| compound | symmetry | case | lab value | method | remark | average volume per atom [Å^3/atom] |
|---|---|---|---|---|---|---|
| Ta2WFe | P4/mmm, No. 123 | - | - | DFT-LDA | - | 14.9 |
| Ga2Al2N3P | R3m | - | - | GGA-PBEsol | - | 12.8 |
| WPd4 | I4/m, No. 87 | - | - | r²SCAN | - | 14.9 |
| BeHgSi2As4 | I-4 | - | - | GGA-PBEsol | - | 21.2 |
| Pt5In | Cmmm, No. 65 | - | - | SevenNet-0 (machine-learned potential) | - | 16.4 |
| HfTiCr4 | F-43m | 1 + 1 superlattice | - | r²SCAN | - | 13.9 |
| CdHgTe2 | P3m1, No. 156 | 3 + 3 superlattice | - | Stillinger-Weber (force field) | - | 33.8 |
| TaVCo2Ni2Si6 | Pm, No. 6 | 2 + 2 superlattice | - | SevenNet-l3i5 (machine-learned potential) | - | 13.8 |
| Ta4FeP | P4/mcc, No. 124 | - | - | GGA-PBEsol | - | 15.4 |
| CaMnO2 | P4/mmm | 1 + 1 superlattice | - | SevenNet-0 (machine-learned potential) | not the ground state | 12.8 |
| Hf2WAl2Ga | C2/m, No. 12 | - | - | rMS-RPBEl | - | 17.3 |
| Cu2GeSe3 | Cc, No. 9 | - | volume = 21.48 Å³/atom (293 K, diffraction) | GGA-PBEsol | - | 21.3 |
| Rb2ZrI3Br3 | R-3m | 2 + 2 superlattice | - | PET-OMat-S (machine-learned potential) | - | 42.6 |
| rock-salt HgTe | Fm-3m, No. 225 | - | HgTe (F-43m): volume = 33.70 Å³/atom (diffraction) | r²SCAN | - | 28.3 |
| CsRbHfF4Br2 | P2/m, No. 10 | 2 + 2 superlattice | - | r²SCAN | - | 26.7 |
| anatase-type SnO2 | - | - | SnO2 (P42/mnm): volume = 11.92 Å³/atom (diffraction) | rigid-ion Morse (force field) | - | 13.2 |
| Ir2SnGe | P-6m2 | 3 + 3 superlattice | - | r²SCAN | - | 17.9 |
| Cu2C2N2SeS | Pm | 1 + 1 superlattice | - | PET-OMAD-S (machine-learned potential) | - | 17.8 |
| TiCoPtAl | Pmma, No. 51 | - | - | MACE-MPA-0 (machine-learned potential) | - | 13.9 |
| AuPO2 | Pm, No. 6 | - | - | rev-vdW-DF2 | - | 15.3 |
| HfPtCo2Ni2 | P-4m2, No. 115 | 2 + 2 superlattice | - | GGA-PBEsol | - | 12.4 |
| TaSeS | R3m | 1 + 1 superlattice | - | rev-vdW-DF2 | - | 20.6 |
| Co6NiPt | P4/mmm, No. 123 | 2 + 2 superlattice | - | GGA-PBEsol | - | 11.1 |
| Ga4P2SbAs | Cm, No. 8 | 1 + 1 superlattice | - | GGA-PBEsol | - | 22.7 |
| TaPtSe3Te | P3m1, No. 156 | - | - | rVV10 | - | 24.3 |
| BaSrHgSn | P4/mmm | 2 + 2 superlattice | - | GGA-PBEsol | - | 33.5 |
| LuBiO4 | C2/c | - | - | GGA-PBEsol | - | 12.6 |
| Rh3Ni | Pm-3m, No. 221 | - | - | GGA-PBEsol | - | 12.9 |
| Hf3GeN | Cmcm, No. 63 | - | - | GGA-PBEsol | - | 15.8 |
| YSiGe | I-4m2, No. 119 | 1 + 1 superlattice | - | HSE | - | 20.4 |
| AgGa3As2Se2 | P-4m2 | - | - | PET-MAD-S 1.6 (machine-learned potential) | - | 23.9 |
| Fe3CoIn4 | P4/mmm, No. 123 | - | - | GGA-PBEsol | doubtful | 15.2 |